{"formula": "Ga2AsCl(100) surface", "sg": "Pmn21, no. 31", "case": "7.9 Å film", "xc": "revPBE+D3(BJ)", "conduction band minimum below the vacuum level [eV]": 3.9}
{"formula": "CaCdS2O8(010) surface", "sg": "Amm2, no. 38", "case": "6.9 Å film", "xc": "PBEsol", "average nearest-neighbour interatomic distance [Å]": 1.618, "film thickness t from the outermost nuclear positions [Å]": 5.824, "shortest interatomic contact [Å]": 1.463}
{"formula": "BaCdSbF(100) surface", "sg": "P4/nmm, no. 129", "case": "4.6 Å film", "xc": "PBE", "conduction band minimum below the vacuum level [eV]": 3.0}
{"formula": "GeSi3C3Sn", "sg": "P3m1, no. 156", "xc": "PBEsol+D3(BJ)", "density of states within about 0.4 eV of the Fermi energy [states/eV per atom]": 0.138}
{"formula": "intermetallic RuCuAl2(110) surface", "sg": "P4/mmm, no. 123", "case": "6.4 Å film", "xc": "LDA", "work function Φ [eV]": 5.0}
{"formula": "α-cristobalite-like CO2", "sg": "P41212", "case": "(001) surface, 8.5 Å film", "xc": "r2SCAN+D3(BJ)", "γ_surf [J m⁻²]": -0.4}
{"formula": "ZrSeS", "case": "sheet", "xc": "PBE", "remark": "doubtful: the cell and its end members may not have kept one structure", "E_mix (reference: ZrS2 and ZrSe2 sheets of the same type) [meV per atom]": 1.851}
{"formula": "ordered KI0.75Cl0.25", "sg": "Pm-3m, no. 221", "xc": "PBE+D3(BJ)", "mean atomic volume [Å³ per atom]": 41}
{"formula": "β-CrPO4", "case": "Sn_{P} center, 25% Sn", "xc": "PBEsol", "remark": "not the ground state", "calculated largest gap near E_F [eV]": 0.329, "calculated ε(lowest unoccupied) − ε(highest occupied) [eV]": 0.000}
{"formula": "tantalum vanadium carbide TaVC2", "sg": "P4/mmm, no. 123", "case": "(110) facet, 4.3 Å film", "xc": "r2SCAN", "work function Φ [eV]": 3.5}
{"formula": "gallium sulfide Ga2S3", "sg": "Imm2, no. 44", "measured": "Ga2S3 (Cc): volume = 21.34 Å³/atom (294 K, diffraction)", "xc": "LDA", "mean atomic volume [Å³ per atom]": 21}
{"formula": "Li", "sg": "Fm-3m, no. 225", "xc": "LDA", "density of states within about 0.2 eV of the Fermi energy [states/eV per atom]": 0.447, "⟨v_F⟩ [10⁵ m/s]": 8.969}